Relaxed structures from a DFT study of interstitial Cu in Si2CN4 (Aea2)

They can include metastable forms and reference structures, such as a clean host or a free molecule. Learned potentials proposed many of the starting structures, and made any amorphous part.

A periodic cell (C12CuN48Si24, charge +3), relaxed in DD-RSH-CAM with forces of up to 0.11 eV/Å left:
85
Lattice="10.9346 0 0 5.4673 -6.963 -7.2743 5.4673 6.963 -7.2743" pbc="T T T"
C 16.408 0.033 -14.35
C 10.965 -0.002 -14.315
N 19.286 -1.219 -11.852
C 19.106 -0.04 -11.92
C 13.645 0.116 -11.874
N 18.914 1.133 -11.946
N 13.507 1.279 -11.937
N 13.789 -1.077 -11.75
Si 7.657 -4.19 -9.682
Si 13.118 -4.116 -9.663
Si 15.85 -2.86 -9.669
Si 10.379 -2.805 -9.708
N 16.224 -1.239 -9.65
Si 11.455 2.814 -9.701
Si 16.93 2.761 -9.674
Si 8.708 4.104 -9.689
Si 14.213 4.12 -9.681
C 16.388 -0.054 -9.581
N 10.739 -1.184 -9.475
C 10.939 -0.006 -9.509
N 16.553 1.119 -9.486
N 11.143 1.168 -9.497
N 11.62 -3.779 -8.961
N 17.069 -3.813 -8.947
N 8.871 -3.184 -8.945
N 14.341 -3.207 -8.924
N 7.521 3.086 -8.909
N 12.963 3.222 -8.94
N 10.226 3.761 -8.943
N 15.715 3.753 -8.937
Si 5.979 -4.15 -7.257
Si 11.453 -4.125 -7.271
Si 8.724 -2.781 -7.287
Si 13.137 2.819 -7.279
Si 10.409 4.206 -7.307
Si 15.871 4.157 -7.27
Si 14.178 -2.798 -7.245
Si 7.685 2.838 -7.226
N 11.12 -5.755 -7.074
N 13.857 -1.158 -7.067
N 8.448 -1.055 -7.059
C 13.631 0.01 -7.062
N 5.717 -5.794 -7
N 13.389 1.178 -7.003
N 10.768 5.817 -7.033
N 16.216 5.787 -7.043
C 8.315 0.09 -6.837
N 7.476 -3.662 -6.519
N 12.946 -3.749 -6.511
N 10.226 -3.162 -6.519
N 15.678 -3.209 -6.513
N 8.222 1.29 -6.524
N 6.158 3.178 -6.518
N 11.617 3.232 -6.532
N 14.371 3.748 -6.514
N 8.875 3.896 -6.537
Si 13.133 -4.189 -4.853
Si 7.645 -4.04 -4.858
Si 5.931 2.754 -4.886
Si 11.493 2.829 -4.903
Si 14.192 4.138 -4.854
Si 8.69 4.366 -4.92
Si 10.417 -2.887 -4.844
Si 4.895 -2.837 -4.841
C 10.821 -0.007 -4.679
N 10.729 1.238 -4.676
N 5.193 -1.183 -4.621
N 10.788 -1.166 -4.636
C 5.444 -0.028 -4.628
N 5.724 1.138 -4.587
Cu 8.972 1.893 -4.505
N 7.574 3.162 -4.166
N 11.631 -3.792 -4.07
N 6.158 -3.728 -4.083
N 3.411 -3.248 -4.078
N 8.901 -3.13 -4.091
N 12.944 3.154 -4.096
N 10.102 3.62 -4.116
N 4.773 3.732 -4.095
N 8.213 1.223 -2.632
C 8.299 0.019 -2.386
N 2.835 -1.232 -2.182
N 8.426 -1.132 -2.224
C 2.691 -0.048 -2.217
N 2.532 1.138 -2.223

A periodic cell (C12CuN48Si24, charge +3), relaxed in DD-RSH-CAM:
85
Lattice="10.9346 0 0 5.4673 -6.963 -7.2743 5.4673 6.963 -7.2743" pbc="T T T"
C 16.425 0.009 -14.356
C 10.934 0.021 -14.311
N 19.246 -1.222 -11.878
C 19.092 -0.039 -11.929
C 13.663 0.097 -11.892
N 18.931 1.142 -11.944
N 13.521 1.272 -11.912
N 13.802 -1.09 -11.818
Si 7.657 -4.194 -9.694
Si 13.133 -4.115 -9.722
Si 10.392 -2.817 -9.706
Si 15.878 -2.805 -9.685
Si 11.457 2.813 -9.702
Si 16.93 2.795 -9.67
Si 8.718 4.115 -9.688
Si 14.221 4.139 -9.687
N 10.762 -1.188 -9.47
C 10.964 -0.011 -9.497
N 11.185 1.162 -9.459
N 16.168 -1.174 -9.417
C 16.366 0.001 -9.439
N 16.548 1.178 -9.389
N 11.639 -3.789 -8.967
N 8.888 -3.212 -8.954
N 17.091 -3.774 -8.945
N 14.359 -3.223 -8.934
N 7.522 3.118 -8.916
N 12.97 3.227 -8.939
N 10.229 3.75 -8.938
N 15.717 3.79 -8.937
Si 6.007 -4.14 -7.27
Si 11.451 -4.146 -7.286
Si 14.211 -2.914 -7.268
Si 8.736 -2.812 -7.302
Si 13.104 2.919 -7.275
Si 10.392 4.182 -7.292
Si 15.873 4.18 -7.27
N 8.431 -1.09 -7.151
Si 7.676 2.855 -7.238
N 11.153 -5.779 -7.078
C 13.656 0.005 -7.051
N 5.686 -5.771 -7.01
N 13.89 -1.167 -7.034
C 8.275 0.054 -6.965
N 13.408 1.176 -6.992
N 10.778 5.795 -7.05
N 16.173 5.812 -7.027
N 8.163 1.248 -6.634
N 7.49 -3.675 -6.514
N 12.943 -3.739 -6.504
N 10.236 -3.174 -6.526
N 15.697 -3.192 -6.511
N 6.153 3.206 -6.525
N 11.606 3.202 -6.516
N 14.371 3.736 -6.506
N 8.888 3.846 -6.511
Si 7.666 -4.066 -4.852
Si 5.954 2.832 -4.87
Si 8.732 4.299 -4.865
Si 13.133 -4.182 -4.833
Si 10.428 -2.851 -4.848
Si 4.914 -2.816 -4.831
Si 11.417 2.846 -4.846
Si 14.161 4.125 -4.832
N 5.208 -1.151 -4.66
N 10.845 -1.169 -4.667
C 5.465 0.008 -4.653
C 10.851 0.004 -4.693
N 10.703 1.229 -4.694
Cu 8.627 1.455 -4.66
N 5.762 1.171 -4.622
N 7.531 3.2 -4.16
N 11.629 -3.788 -4.071
N 6.169 -3.721 -4.081
N 3.42 -3.226 -4.083
N 8.902 -3.108 -4.094
N 12.94 3.116 -4.105
N 4.746 3.751 -4.092
N 10.207 3.812 -4.089
N 8.213 1.196 -2.679
C 8.291 0.009 -2.354
N 2.869 -1.225 -2.171
N 8.409 -1.139 -2.16
C 2.7 -0.045 -2.201
N 2.52 1.135 -2.198

A periodic cell (C12CuN48Si24, charge +2, net moment 1 μB), relaxed in DD-RSH-CAM with forces of up to 0.17 eV/Å left:
85
Lattice="10.9346 0 0 5.4673 -6.963 -7.2743 5.4673 6.963 -7.2743" pbc="T T T"
C 11.016 0.003 -14.377
C 16.388 0.015 -14.338
N 13.655 -1.179 -12.356
C 13.571 0.008 -12.033
N 19.332 -1.113 -11.883
C 19.163 0.069 -11.899
N 19.003 1.25 -11.882
N 13.446 1.156 -11.837
Si 7.662 -4.135 -9.718
Si 13.148 -4.131 -9.669
Si 10.405 -2.811 -9.677
Si 15.872 -2.811 -9.693
Si 11.475 2.811 -9.676
Si 16.917 2.803 -9.701
Si 14.206 4.173 -9.679
Si 8.719 4.119 -9.648
N 16.247 -1.186 -9.492
C 16.398 -0.004 -9.507
N 16.54 1.178 -9.488
N 10.682 -1.165 -9.423
C 10.913 0.005 -9.447
N 11.145 1.176 -9.433
N 17.098 -3.784 -8.936
N 11.643 -3.746 -8.923
N 8.909 -3.28 -8.923
N 14.375 -3.171 -8.925
N 7.506 3.123 -8.927
N 12.974 3.231 -8.928
N 10.244 3.774 -8.935
N 15.714 3.771 -8.93
Si 5.964 -4.107 -7.259
Si 11.492 -4.128 -7.257
Si 8.729 -2.889 -7.262
Si 14.198 -2.756 -7.261
Si 7.664 2.683 -7.275
Si 13.173 2.868 -7.261
Si 15.916 4.127 -7.274
Si 10.44 4.154 -7.282
N 5.55 -5.788 -7.067
N 13.891 -1.111 -7.062
Cu 7.774 5.516 -7.064
N 5.707 5.743 -7.096
N 11.201 -5.797 -7.049
N 8.319 -1.265 -7.048
C 8.194 -0.087 -7.036
C 13.712 0.067 -7.049
N 8.07 1.103 -6.975
N 13.539 1.248 -6.994
N 10.583 5.823 -7.037
N 8.866 3.776 -6.568
N 7.494 -3.849 -6.507
N 12.973 -3.699 -6.494
N 10.227 -3.237 -6.499
N 15.699 -3.165 -6.487
N 6.188 3.161 -6.497
N 11.656 3.245 -6.504
N 14.398 3.862 -6.515
Si 8.721 4.117 -4.851
Si 7.653 -4.111 -4.815
Si 13.142 -4.085 -4.83
Si 4.935 -2.778 -4.813
Si 10.398 -2.798 -4.844
Si 5.991 2.824 -4.81
Si 11.476 2.837 -4.847
Si 14.212 4.215 -4.834
N 10.718 -1.147 -4.663
C 10.919 0.028 -4.666
N 5.319 -1.158 -4.577
C 5.482 0.022 -4.592
N 5.641 1.202 -4.554
N 11.12 1.205 -4.624
N 6.15 -3.765 -4.074
N 11.633 -3.728 -4.076
N 8.892 -3.19 -4.076
N 3.409 -3.098 -4.053
N 7.504 3.229 -4.067
N 12.979 3.235 -4.093
N 4.777 3.807 -4.082
N 10.224 3.8 -4.105
N 2.495 1.103 -2.299
N 8.448 -1.149 -2.154
C 8.237 0.025 -2.204
N 8.038 1.199 -2.202
C 2.648 -0.041 -2.105
N 2.758 -1.234 -1.774

A periodic cell (C12CuN48Si24, charge +1), relaxed in DD-RSH-CAM with forces of up to 0.13 eV/Å left:
85
Lattice="10.9346 0 0 5.4673 -6.963 -7.2743 5.4673 6.963 -7.2743" pbc="T T T"
C 10.906 0.021 -14.346
C 16.43 -0.01 -14.32
Cu 16.85 -1.385 -12.003
N 13.941 -1.158 -11.908
N 19.054 -1.213 -11.921
C 13.663 0.007 -11.933
C 19.087 -0.001 -11.945
N 13.416 1.17 -11.918
N 19.025 1.181 -11.927
Si 7.673 -4.142 -9.687
Si 13.127 -4.125 -9.71
Si 10.389 -2.773 -9.705
Si 15.871 -2.827 -9.71
N 16.277 -1.163 -9.736
Si 16.935 2.835 -9.682
Si 11.459 2.858 -9.7
Si 8.727 4.169 -9.691
Si 14.199 4.166 -9.707
N 10.718 -1.131 -9.496
C 10.91 0.046 -9.5
C 16.419 0.018 -9.546
N 11.097 1.222 -9.467
N 16.585 1.184 -9.403
N 11.626 -3.724 -8.954
N 14.368 -3.178 -8.958
N 17.099 -3.736 -8.94
N 8.892 -3.175 -8.943
N 7.507 3.206 -8.94
N 12.966 3.23 -8.947
N 10.244 3.823 -8.935
N 15.704 3.786 -8.943
Si 5.984 -4.129 -7.272
Si 11.467 -4.13 -7.301
Si 8.727 -2.811 -7.269
Si 14.195 -2.811 -7.28
Si 7.661 2.819 -7.273
Si 13.14 2.813 -7.293
Si 10.408 4.135 -7.262
Si 15.858 4.168 -7.271
N 11.134 -5.81 -7.16
N 5.639 -5.768 -7.069
N 13.836 -1.179 -7.065
C 8.207 0.006 -7.059
C 13.669 0.001 -7.094
N 13.505 1.181 -7.087
N 8.429 -1.165 -7.032
N 7.984 1.177 -7.046
N 16.166 5.81 -7.027
N 10.815 5.765 -6.822
N 7.49 -3.75 -6.519
N 12.966 -3.771 -6.524
N 10.227 -3.242 -6.517
N 15.694 -3.18 -6.514
N 6.161 3.229 -6.521
N 11.629 3.161 -6.521
N 8.897 3.764 -6.52
N 14.352 3.766 -6.521
Si 7.65 -4.134 -4.851
Si 13.152 -4.126 -4.85
Si 10.403 -2.864 -4.85
Si 11.467 2.736 -4.863
Si 5.976 2.853 -4.856
Si 8.715 4.147 -4.862
Si 14.169 4.13 -4.859
Si 4.931 -2.778 -4.849
N 10.778 -1.234 -4.623
N 5.253 -1.134 -4.646
C 10.933 -0.056 -4.641
C 5.44 0.043 -4.648
N 11.089 1.127 -4.614
N 5.625 1.221 -4.608
N 11.632 -3.818 -4.094
N 6.161 -3.721 -4.091
N 3.43 -3.181 -4.087
N 8.901 -3.225 -4.09
N 7.487 3.229 -4.098
N 12.961 3.159 -4.094
N 10.25 3.75 -4.122
N 4.75 3.823 -4.104
N 2.907 -1.163 -2.174
N 8.393 -1.151 -2.244
C 2.721 0.014 -2.19
C 8.197 0.024 -2.25
N 2.539 1.191 -2.155
N 7.999 1.201 -2.214

A periodic cell (C12CuN48Si24, net moment 1 μB), relaxed in DD-RSH-CAM with forces of up to 0.12 eV/Å left:
85
Lattice="10.9346 0 0 5.4673 -6.963 -7.2743 5.4673 6.963 -7.2743" pbc="T T T"
C 10.924 -0.019 -14.272
C 16.403 -0.035 -14.309
N 13.87 -1.176 -11.878
N 19.332 -1.209 -11.855
C 13.685 0.001 -11.882
C 19.137 -0.035 -11.863
N 18.943 1.143 -11.829
N 13.502 1.178 -11.836
Si 7.667 -4.251 -9.651
Si 13.145 -4.126 -9.634
Si 10.384 -2.855 -9.644
Si 15.883 -2.82 -9.63
Si 11.466 2.79 -9.645
Si 16.925 2.809 -9.639
Si 8.715 4.15 -9.62
Si 14.202 4.16 -9.649
C 10.942 -0.034 -9.462
N 10.722 -1.205 -9.443
N 16.242 -1.186 -9.397
C 16.393 -0.003 -9.435
N 11.17 1.138 -9.441
N 16.535 1.18 -9.425
N 11.634 -3.775 -8.883
N 17.091 -3.795 -8.891
N 8.885 -3.248 -8.897
N 14.352 -3.143 -8.869
N 7.5 3.153 -8.889
N 12.968 3.212 -8.896
N 10.227 3.712 -8.89
N 15.702 3.769 -8.886
Si 6 -4.179 -7.228
Si 11.458 -4.184 -7.224
Si 8.726 -2.854 -7.237
Si 14.194 -2.829 -7.187
Si 7.671 2.783 -7.223
Si 13.131 2.824 -7.237
Si 10.395 4.119 -7.232
Si 15.877 4.132 -7.213
N 13.472 1.145 -7.118
N 5.634 -5.805 -6.964
N 11.134 -5.822 -7.008
N 8.406 -1.207 -7.013
C 8.205 -0.033 -7.029
C 13.652 -0.013 -6.974
N 8.004 1.142 -7
N 5.258 5.768 -6.973
N 10.758 5.751 -7.009
N 13.824 -1.192 -6.726
N 7.494 -3.775 -6.46
N 12.965 -3.796 -6.461
N 10.23 -3.237 -6.466
N 15.707 -3.217 -6.462
N 6.169 3.177 -6.459
N 11.632 3.178 -6.468
N 8.902 3.724 -6.458
N 14.371 3.723 -6.461
Si 7.678 -4.155 -4.798
Si 13.132 -4.187 -4.792
Si 4.949 -2.854 -4.795
Si 10.406 -2.838 -4.806
Si 6.014 2.806 -4.79
Si 11.45 2.811 -4.796
Si 8.736 4.144 -4.8
Si 14.188 4.104 -4.79
N 5.228 -1.19 -4.578
N 10.799 -1.199 -4.617
C 5.507 -0.024 -4.592
C 10.908 -0.007 -4.627
N 5.751 1.139 -4.575
N 11.044 1.175 -4.61
Cu 13.671 -0.829 -4.506
N 3.417 -3.195 -4.051
N 6.171 -3.782 -4.036
N 11.632 -3.779 -4.037
N 8.9 -3.193 -4.042
N 7.505 3.214 -4.027
N 12.956 3.162 -4.048
N 4.759 3.713 -4.037
N 10.234 3.764 -4.027
C 2.691 -0.055 -2.542
N 8.394 -1.158 -2.168
C 8.23 0.024 -2.172
N 2.912 -1.212 -2.064
N 2.512 1.108 -2.106
N 8.068 1.205 -2.139

A periodic cell (C12CuN48Si24, charge -1), relaxed in DD-RSH-CAM with forces of up to 0.16 eV/Å left:
85
Lattice="10.9346 0 0 5.4673 -6.963 -7.2743 5.4673 6.963 -7.2743" pbc="T T T"
C 16.398 0.004 -14.343
C 11.129 0.065 -14.234
Cu 12.368 -0.78 -13.196
C 13.521 0.088 -12.098
N 19.35 -1.166 -11.896
C 19.144 0.008 -11.922
N 18.935 1.181 -11.9
N 13.809 -1.157 -11.834
N 13.794 1.226 -11.616
Si 7.657 -4.135 -9.695
Si 13.136 -4.142 -9.687
Si 10.397 -2.822 -9.682
Si 15.864 -2.804 -9.695
Si 11.48 2.805 -9.683
Si 16.936 2.814 -9.684
Si 8.739 4.145 -9.683
Si 14.211 4.166 -9.685
N 10.709 -1.173 -9.486
N 16.17 -1.158 -9.482
C 10.927 -0.001 -9.466
C 16.401 0.009 -9.49
N 11.13 1.172 -9.399
N 16.656 1.171 -9.441
N 11.635 -3.744 -8.92
N 17.115 -3.709 -8.936
N 8.901 -3.228 -8.92
N 14.367 -3.206 -8.923
N 7.511 3.202 -8.925
N 12.972 3.224 -8.926
N 15.706 3.745 -8.932
N 10.244 3.758 -8.93
N 16.236 -5.767 -7.353
Si 5.948 -4.213 -7.289
Si 11.462 -4.139 -7.256
Si 14.209 -2.816 -7.256
Si 7.678 2.788 -7.259
Si 13.146 2.83 -7.264
Si 10.395 4.147 -7.261
Si 15.889 4.17 -7.268
Si 8.688 -2.88 -7.243
N 11.142 -5.786 -7.059
C 8.179 -0.047 -7.066
C 13.671 0.007 -7.071
N 8.055 1.142 -7.063
N 8.303 -1.234 -7.03
N 13.866 -1.169 -7.046
N 13.475 1.183 -7.048
N 5.356 5.77 -7.026
N 10.723 5.793 -7.048
N 7.486 -3.879 -6.501
N 12.961 -3.739 -6.496
N 10.216 -3.215 -6.498
N 15.71 -3.195 -6.498
N 6.161 3.15 -6.512
N 11.638 3.218 -6.507
N 8.895 3.754 -6.501
N 14.379 3.76 -6.505
Si 7.725 -4.227 -4.802
Si 13.133 -4.137 -4.833
Si 4.962 -2.846 -4.832
Si 10.392 -2.801 -4.834
Si 6.005 2.796 -4.836
Si 11.461 2.838 -4.839
Si 8.714 4.208 -4.822
Si 14.211 4.151 -4.845
N 10.795 -1.165 -4.67
C 10.96 0.015 -4.663
N 5.321 -1.206 -4.581
C 5.483 -0.025 -4.616
N 5.644 1.157 -4.607
N 11.132 1.194 -4.625
N 6.176 -3.816 -4.082
N 11.631 -3.746 -4.075
N 3.442 -3.208 -4.076
N 8.876 -3.112 -4.091
N 7.503 3.195 -4.08
N 12.97 3.221 -4.088
N 4.773 3.75 -4.078
N 10.23 3.768 -4.084
N 2.93 -1.175 -2.183
C 2.722 0.001 -2.23
C 8.209 0.009 -2.18
N 2.519 1.174 -2.243
N 7.959 1.172 -2.22
N 8.435 -1.16 -2.112

A periodic cell (C12CuN48Si24, charge -2, net moment 1 μB), relaxed in DD-RSH-CAM:
85
Lattice="10.9346 0 0 5.4673 -6.963 -7.2743 5.4673 6.963 -7.2743" pbc="T T T"
C 10.957 -0.025 -14.336
C 16.333 0.038 -14.333
N 13.811 -1.185 -11.987
N 18.968 1.185 -11.952
N 19.413 -1.156 -11.906
C 13.676 -0.002 -11.934
C 19.179 0.014 -11.941
N 13.519 1.18 -11.859
Si 7.681 -4.15 -9.697
Si 13.203 -4.103 -9.651
Si 10.424 -2.834 -9.689
Si 16.961 2.721 -9.659
Si 11.483 2.823 -9.677
Si 8.753 4.168 -9.695
Si 14.231 4.152 -9.678
Si 15.998 -2.645 -9.611
N 10.762 -1.177 -9.5
C 10.952 -0.001 -9.49
N 11.147 1.176 -9.445
N 16.794 1.139 -9.277
N 16.52 -1.157 -9.19
N 8.94 -3.244 -8.951
N 17.113 -3.837 -8.934
N 11.67 -3.74 -8.916
N 14.414 -3.113 -8.921
C 17.103 -0.042 -8.851
N 12.978 3.223 -8.918
N 7.505 3.317 -8.94
N 15.709 3.714 -8.923
N 10.256 3.765 -8.925
C 7.406 -0.096 -7.784
N 7.925 -1.222 -7.434
Si 6.016 -4.167 -7.268
Si 14.216 -2.792 -7.251
Si 8.617 -2.713 -7.328
N 7.888 1.051 -7.276
Si 7.647 2.72 -7.334
Si 15.899 4.111 -7.27
Si 11.414 -4.077 -7.243
Si 13.143 2.839 -7.248
Si 10.393 4.14 -7.248
N 13.466 1.191 -7.051
N 16.239 5.761 -7.072
N 5.674 -5.811 -7.002
N 11.065 -5.745 -7.038
N 13.904 -1.15 -6.966
C 13.688 0.02 -7.031
N 10.662 5.821 -7.049
N 7.51 -3.782 -6.495
N 12.947 -3.719 -6.503
N 15.706 -3.239 -6.494
N 10.185 -3.079 -6.526
N 6.187 3.189 -6.492
N 11.65 3.24 -6.486
N 8.914 3.652 -6.492
N 14.389 3.764 -6.498
Cu 9.341 0.476 -6.142
Si 7.705 -4.139 -4.835
Si 13.114 -4.131 -4.837
Si 4.953 -2.842 -4.839
Si 10.423 -2.73 -4.821
C 10.738 0.053 -4.841
Si 6.044 2.809 -4.83
Si 11.457 2.82 -4.796
Si 8.772 4.134 -4.832
Si 14.228 4.15 -4.832
N 5.321 -1.196 -4.638
C 5.513 -0.019 -4.64
N 5.703 1.159 -4.595
N 10.883 -1.155 -4.462
N 11.19 1.195 -4.503
N 6.184 -3.778 -4.073
N 11.608 -3.808 -4.085
N 3.443 -3.207 -4.085
N 8.9 -3.162 -4.075
N 7.544 3.196 -4.054
N 12.99 3.234 -4.08
N 4.803 3.747 -4.084
N 10.283 3.867 -4.042
C 2.818 0.021 -2.258
N 8.418 -1.156 -2.155
N 3.065 -1.141 -2.245
C 8.256 0.026 -2.171
N 2.609 1.188 -2.22
N 8.08 1.208 -2.137

A periodic cell (C12CuN48Si24, charge -3), relaxed in DD-RSH-CAM:
85
Lattice="10.9346 0 0 5.4673 -6.963 -7.2743 5.4673 6.963 -7.2743" pbc="T T T"
C 10.963 -0.025 -14.337
C 16.331 0.036 -14.327
N 13.82 -1.195 -11.994
N 18.975 1.199 -11.95
N 19.437 -1.139 -11.916
C 13.679 -0.012 -11.939
C 19.192 0.029 -11.944
N 13.511 1.169 -11.864
Si 7.684 -4.154 -9.701
Si 10.423 -2.833 -9.683
Si 16.956 2.73 -9.673
Si 11.487 2.828 -9.672
Si 8.748 4.175 -9.689
Si 14.236 4.156 -9.683
Si 13.2 -4.109 -9.646
Si 15.994 -2.657 -9.626
N 10.771 -1.175 -9.501
C 10.957 0.001 -9.489
N 11.151 1.178 -9.456
N 16.763 1.147 -9.302
N 16.465 -1.143 -9.235
N 8.943 -3.239 -8.951
N 17.119 -3.828 -8.928
N 11.668 -3.741 -8.912
N 14.413 -3.125 -8.918
C 17.062 -0.039 -8.88
N 12.98 3.227 -8.917
N 7.504 3.311 -8.941
N 15.708 3.716 -8.918
N 10.254 3.765 -8.922
C 7.357 -0.113 -7.82
N 7.832 -1.264 -7.501
Si 6.022 -4.161 -7.267
Si 14.215 -2.792 -7.251
Si 8.615 -2.704 -7.329
N 7.858 1.024 -7.309
Si 7.645 2.695 -7.34
Si 15.899 4.11 -7.268
Si 11.402 -4.065 -7.233
Si 13.14 2.84 -7.243
Si 10.398 4.124 -7.237
N 13.505 1.195 -7.077
N 5.315 5.76 -7.064
N 5.673 -5.81 -7.005
N 11.065 -5.746 -7.032
N 13.915 -1.15 -6.973
C 13.702 0.022 -7.039
N 10.663 5.817 -7.044
N 7.514 -3.784 -6.49
N 12.944 -3.717 -6.501
N 15.705 -3.241 -6.491
N 10.179 -3.065 -6.526
N 6.186 3.182 -6.493
N 11.652 3.227 -6.481
N 8.908 3.642 -6.497
N 14.388 3.77 -6.495
Cu 9.305 0.486 -6.157
C 10.678 0.092 -4.904
Si 7.718 -4.138 -4.83
Si 13.105 -4.115 -4.831
Si 4.955 -2.842 -4.836
Si 10.442 -2.647 -4.81
Si 11.467 2.736 -4.775
Si 6.043 2.812 -4.83
Si 8.782 4.114 -4.832
Si 14.226 4.156 -4.826
N 5.329 -1.195 -4.638
C 5.512 -0.017 -4.638
N 5.691 1.162 -4.589
N 10.931 -1.124 -4.422
N 11.336 1.139 -4.415
N 6.187 -3.778 -4.071
N 11.601 -3.806 -4.091
N 3.447 -3.201 -4.081
N 8.904 -3.163 -4.072
N 12.996 3.257 -4.07
N 4.809 3.757 -4.083
N 7.538 3.196 -4.049
N 10.284 3.845 -4.044
N 3.066 -1.136 -2.23
C 2.831 0.03 -2.235
C 8.25 0.023 -2.167
N 2.661 1.201 -2.166
N 8.405 -1.159 -2.137
N 8.065 1.204 -2.13

A periodic cell (C12CuN48Si24, charge -4, net moment 1 μB), relaxed in DD-RSH-CAM:
85
Lattice="10.9346 0 0 5.4673 -6.963 -7.2743 5.4673 6.963 -7.2743" pbc="T T T"
C 10.939 -0.021 -14.333
C 16.342 0.034 -14.333
N 13.822 -1.198 -11.983
N 18.977 1.197 -11.959
N 19.436 -1.142 -11.926
C 13.678 -0.017 -11.918
C 19.189 0.026 -11.946
N 13.502 1.163 -11.833
Si 7.683 -4.146 -9.696
Si 10.412 -2.835 -9.682
Si 16.955 2.706 -9.662
Si 11.485 2.828 -9.675
Si 8.745 4.177 -9.69
Si 14.236 4.154 -9.688
Si 13.197 -4.102 -9.648
Si 16.018 -2.63 -9.622
N 10.775 -1.175 -9.513
C 10.955 0.001 -9.498
N 11.154 1.178 -9.468
N 16.508 -1.155 -9.236
N 16.761 1.163 -9.249
N 17.115 -3.85 -8.929
N 11.664 -3.738 -8.912
N 8.937 -3.234 -8.95
N 14.415 -3.133 -8.922
N 12.978 3.226 -8.919
N 7.492 3.352 -8.938
N 15.705 3.736 -8.926
N 10.255 3.764 -8.924
C 17.144 -0.043 -8.817
C 7.324 -0.104 -7.843
N 7.828 -1.258 -7.38
Si 6.03 -4.163 -7.267
Si 14.223 -2.795 -7.26
Si 8.596 -2.67 -7.318
N 7.893 1.05 -7.326
Si 7.651 2.684 -7.35
Si 15.895 4.109 -7.276
Si 11.401 -4.059 -7.231
Si 13.138 2.836 -7.246
Si 10.395 4.119 -7.236
N 13.5 1.191 -7.083
N 16.223 5.765 -7.064
N 5.648 -5.807 -6.996
N 11.075 -5.748 -7.039
N 13.912 -1.153 -6.976
C 13.704 0.019 -7.046
N 10.677 5.815 -7.049
N 7.528 -3.832 -6.496
N 12.949 -3.716 -6.503
N 15.709 -3.243 -6.491
N 10.179 -3.073 -6.524
N 6.187 3.206 -6.494
N 11.653 3.224 -6.482
N 8.907 3.66 -6.497
N 14.385 3.765 -6.496
Cu 9.286 0.454 -6.165
C 10.669 0.087 -4.91
Si 7.717 -4.145 -4.835
Si 13.099 -4.114 -4.829
Si 4.956 -2.839 -4.84
Si 10.441 -2.652 -4.813
Si 11.462 2.729 -4.774
Si 6.045 2.816 -4.843
Si 8.787 4.108 -4.832
Si 14.223 4.151 -4.827
C 5.509 -0.013 -4.65
N 5.318 -1.19 -4.635
N 5.686 1.166 -4.601
N 10.93 -1.128 -4.424
N 11.343 1.129 -4.426
N 6.186 -3.774 -4.072
N 11.598 -3.806 -4.093
N 3.448 -3.203 -4.082
N 8.901 -3.171 -4.075
N 12.994 3.251 -4.071
N 4.806 3.754 -4.085
N 7.533 3.201 -4.049
N 10.283 3.834 -4.045
N 8.379 -1.161 -2.152
N 3.105 -1.124 -2.25
C 2.853 0.038 -2.248
C 8.229 0.022 -2.179
N 2.672 1.207 -2.174
N 8.045 1.202 -2.137

A periodic cell (C12CuN48Si24, charge -5), relaxed in DD-RSH-CAM with forces of up to 0.30 eV/Å left:
85
Lattice="10.9346 0 0 5.4673 -6.963 -7.2743 5.4673 6.963 -7.2743" pbc="T T T"
C 16.322 0.073 -14.363
N 13.684 -1.182 -11.973
C 19.15 -0.004 -11.972
N 18.993 1.181 -11.987
N 19.31 -1.186 -11.915
C 13.547 0 -11.947
N 13.395 1.182 -11.877
N 15.749 -2.937 -11.324
Si 7.67 -4.156 -9.739
Si 10.427 -2.832 -9.694
Si 11.472 2.869 -9.694
Si 8.728 4.199 -9.71
Si 14.234 4.271 -9.674
Si 13.3 -4.24 -9.602
Si 16.011 -2.591 -9.611
Si 16.96 2.707 -9.646
N 10.793 -1.16 -9.511
C 10.956 0.022 -9.513
N 11.127 1.206 -9.486
N 16.884 1.132 -9.214
N 16.619 -1.154 -9.076
N 17.117 -3.811 -8.992
N 8.902 -3.168 -8.998
N 12.961 3.27 -8.959
N 15.695 3.649 -8.965
N 11.678 -3.767 -8.946
N 14.401 -3.006 -8.948
N 7.512 3.326 -8.943
N 10.228 3.794 -8.949
C 17.192 -0.035 -8.751
C 7.508 -0.059 -7.636
N 16.022 -5.73 -7.358
Si 5.824 -4.284 -7.363
Si 11.42 -4.079 -7.283
Si 8.539 -2.754 -7.345
Si 14.195 -2.733 -7.278
N 8.006 -1.195 -7.303
Si 7.639 2.764 -7.309
Si 13.108 2.922 -7.286
Si 10.363 4.204 -7.279
Si 15.849 4.265 -7.35
N 15.962 5.899 -7.276
N 7.987 1.104 -7.137
N 13.307 1.234 -7.075
N 10.529 5.891 -7.115
N 11.162 -5.742 -7.012
N 13.846 -1.087 -6.974
C 13.584 0.075 -7.046
N 7.399 -3.858 -6.559
N 10.108 -3.208 -6.571
N 12.921 -3.663 -6.511
N 15.674 -3.155 -6.515
N 6.18 3.318 -6.51
N 11.669 3.431 -6.537
N 8.905 3.72 -6.493
N 14.395 3.725 -6.509
Cu 9.717 1.018 -5.793
Si 7.621 -4.126 -4.879
Si 13.096 -4.134 -4.86
Si 4.91 -2.795 -4.871
Si 10.346 -2.84 -4.885
Si 11.296 2.771 -4.888
Si 6.049 2.866 -4.859
Si 14.181 4.105 -4.859
N 10.713 -1.218 -4.845
Si 8.749 4.16 -4.808
C 5.471 0.028 -4.679
N 5.664 1.202 -4.707
N 5.251 -1.146 -4.618
N 11.581 -3.861 -4.096
N 6.122 -3.74 -4.094
N 3.4 -3.177 -4.103
N 8.839 -3.189 -4.095
N 12.944 3.143 -4.141
N 4.784 3.768 -4.09
N 7.56 3.153 -4.043
C 11.083 -0.541 -3.84
N 11.399 0.173 -2.984
N 3.075 -1.105 -2.252
C 2.903 0.073 -2.235
N 2.864 1.262 -2.159
N 8.525 -1.093 -2.067
N 8.29 1.207 -1.926
C 8.873 0.075 -1.597
C 10.093 0.082 -0.474
